Simulation summary

Cs2Zn3Sn2S8 (space group C2)
functional: r2SCAN
average volume per atom: 25.2 Å³/atom

V2Mo3O12 (space group Pca2_1)
functional: r²SCAN+U
average volume per atom: 16.4 Å³/atom

K2PdTe2 (space group Immm)
functional: r²SCAN+rVV10
average volume per atom: 32.0 Å³/atom

In4GaAl3P8 (space group P1)
functional: r²SCAN+rVV10
average volume per atom: 22.7 Å³/atom

Ga2TiO5 (space group P2_1/c)
functional: HSE06
average volume per atom: 11.0 Å³/atom

Y3CuSb3 (space group P3m1)
functional: r2SCAN
average volume per atom: 26.6 Å³/atom

barium zinc oxide (BaZnO2) (space group P3_121)
functional: r2SCAN
average volume per atom: 16.8 Å³/atom
measured: volume = 16.84 Å³/atom (diffraction)

Sr11CaSi4Se10 (space group P21/m)
functional: r2SCAN
average volume per atom: 29.8 Å³/atom